Calculated properties

- NbMoS3Se in No. 156, Br on the S site (Br(S)) (site 1 of 3), 1 out of 12: DFT-r2SCAN (remark: doubtful: the cells may differ in a second way, such as a distortion that only some of them made, so their differences needn't come from the stated change) density of states within about 0.4 eV of the Fermi level 0.441 states/eV per atom
- CuAu7 intermetallic in No. 225: optB88-vdW density of states within about 0.4 eV of the Fermi level 0.308 states/eV per atom
- TaSeTe in No. 160: r²SCAN+rVV10 (remark: doubtful) density of states within about 0.4 eV of the Fermi level 0.640 states/eV per atom
- Al2InGaN3As in No. 38: DFT-PBEsol (remark: doubtful: the k-mesh, or the interpolation on it, may be too coarse) density of states within about 0.4 eV of the Fermi level 0.085 states/eV per atom
- KNi2In9 intermetallic in No. 191: DFT-r2SCAN density of states within about 0.4 eV of the Fermi level 0.302 states/eV per atom
- Ti3TaAl8 intermetallic in No. 44: DFT-PBEsol density of states within about 0.4 eV of the Fermi level 0.467 states/eV per atom
- Pb4C3Ge in P-43m: DFT-PBEsol density of states within about 0.4 eV of the Fermi level 0.229 states/eV per atom
- TaMoS2Te2 in No. 8: PBE+D3(BJ) (remark: doubtful) density of states within about 0.4 eV of the Fermi level 0.540 states/eV per atom
- TiFe6Ge6 (titanium iron germanide) in No. 191, Si on the Ge site (Si(Ge)) (site 1 of 3), 5.56% Si doping: DFT-PBE density of states within about 0.4 eV of the Fermi level 0.915 states/eV per atom, spin polarisation near the Fermi level -22.32 %, net spin moment of the cell 29.69 μB, largest spin moment on one atom 1.666 μB
- Mo3GeSi5 in No. 42, neutral Si vacancy (V(Si)) (next to 3 Ge, 5 Mo and 2 Si), periodic cell with 27 atoms: AM05 density of states within about 0.4 eV of the Fermi level 0.403 states/eV per atom
- PdSe2 (palladium selenide) in No. 61, neutral Se self-interstitial (Se(i)), periodic cell with 24 atoms: DFT (LDA) density of states within about 0.4 eV of the Fermi level 0.520 states/eV per atom
- Ga4Al3BN4As4 in P3m1, Se substituting for As (next to 3 Al and 1 Ga), 1 in 8: DFT-r2SCAN density of states within about 0.4 eV of the Fermi level 0.083 states/eV per atom
- W5Mo2C7 (tungsten molybdenum carbide) in No. 8, neutral W vacancy (V(W)) (site 4 of 5), periodic cell with 42 atoms: DFT-PBE density of states within about 0.4 eV of the Fermi level 0.232 states/eV per atom
- Si4Ge3C in P-43m: DFT-r2SCAN density of states within about 0.4 eV of the Fermi level 0.060 states/eV per atom
- ZrTiN2 (zirconium titanium nitride) in No. 123, O on the N site (O(N)) (next to 4 Ti and 2 Zr), 25% O doping: DFT-PBEsol density of states within about 0.4 eV of the Fermi level 0.497 states/eV per atom
- Hf4CN3 in Cmmm, Zr substituting for Hf (next to 2 C and 4 N), 6.25% Zr: DFT-PBEsol density of states within about 0.4 eV of the Fermi level 0.262 states/eV per atom
- MgAuGa in P31m: DFT (LDA) density of states within about 0.4 eV of the Fermi level 0.292 states/eV per atom
- W2CoB2 in Immm: DFT-r2SCAN density of states within about 0.4 eV of the Fermi level 0.448 states/eV per atom
- TiReSi (titanium rhenium silicide) in No. 189, neutral Ti vacancy (V(Ti)), periodic cell with 27 atoms: AM05 density of states within about 0.4 eV of the Fermi level 0.514 states/eV per atom
- Mo6PtAl intermetallic in No. 200, neutral Al-on-Pt antisite (Al(Pt)), periodic cell with 32 atoms: DFT-PBEsol density of states within about 0.4 eV of the Fermi level 0.668 states/eV per atom
- HfMoS3Te in No. 156: rev-vdW-DF2 (remark: doubtful) density of states within about 0.4 eV of the Fermi level 0.243 states/eV per atom
- Ti8Al4CN3 in No. 164: DFT-PBEsol density of states within about 0.4 eV of the Fermi level 0.440 states/eV per atom
- Co3NiSi8 (cobalt nickel silicide) in No. 47, Zn on the Co site (Zn(Co)) (site 2 of 2), 1 out of 6: DFT (LDA) density of states within about 0.4 eV of the Fermi level 0.189 states/eV per atom
- ScRuFe2O6 (scandium ruthenium iron oxide) in No. 146, neutral Fe vacancy (V(Fe)) (3-fold site), periodic cell with 40 atoms: DFT-PBE density of states within about 0.4 eV of the Fermi level 0.481 states/eV per atom, spin polarisation near the Fermi level 10.13 %
- C49 TiSi2 in Cmcm, Ga substituting for Si (8-fold site), under +1.5% of biaxial strain in the (010) plane, 12.5% Ga: DFT-PBE density of states within about 0.4 eV of the Fermi level 0.300 states/eV per atom
- L21 TiCo2Sn: DFT-r2SCAN density of states within about 0.4 eV of the Fermi level 0.217 states/eV per atom, largest spin moment on one atom 1.204 μB [experiment: ordered moment 1.03 μB (for Co, Moment per Co)]
- PtPdGeSi in No. 6: r²SCAN+rVV10 density of states within about 0.4 eV of the Fermi level 0.269 states/eV per atom
- HfTaNbC3 in I4mm, Mo substituting for Nb, 1 in 5: DFT-r2SCAN density of states within about 0.4 eV of the Fermi level 0.293 states/eV per atom
- Re7B3 (rhenium boride) in No. 186: DFT-PBE density of states within about 0.4 eV of the Fermi level 0.529 states/eV per atom
- TiWO5 (titanium tungsten oxide) in No. 31, F on the O site (F(O)) (next to 1 Ti and 1 W), 10% F doping: DFT-PBEsol density of states within about 0.4 eV of the Fermi level 0.228 states/eV per atom
- InGaNAs in No. 25, Si on the As site (Si(As)), -2% biaxial strain in the (100) plane (indexed on the ordered cell), 25% Si doping: rSCAN density of states within about 0.4 eV of the Fermi level 0.139 states/eV per atom
- Ta2Mo2S5Te3 in No. 8: vdW-DF-C09 (remark: doubtful) density of states within about 0.4 eV of the Fermi level 0.456 states/eV per atom